DFT results

crystal	symmetry	method	remark	result	measured
tetragonal Cd₂TeSe	#115	HSE06	-	computed VBM–CBM gap 1.32 eV	-
trigonal AlNbMoO₇	#164	r2SCAN+rVV10	-	formation energy from the elements -2.52 eV per atom	-
orthorhombic Cu₃MgSi₄O₁₂	#53	r2SCAN+U	-	atomic volume 11.4 Å³/atom	-
trigonal NaNb₆Se₈	#147	r²SCAN	-	atomic volume 20.6 Å³/atom	-
L12 lanthanum tristannide	-	r²SCAN	-	atomic volume 27.7 Å³/atom	volume = 27.17 Å³/atom (diffraction)
orthorhombic Ba₄As₂Te	#62	r2SCAN+rVV10	-	atomic volume 39.8 Å³/atom	-
orthorhombic Mn₂Fe₃Ge₃(100) surface	#63	r²SCAN	-	surface energy per unit area 1.34 J/m^2	-
monoclinic FeMoF₆	#12	r2SCAN+U	the magnetic order is undecided	magnetic moment per atom 0.08 Bohr magnetons per atom	-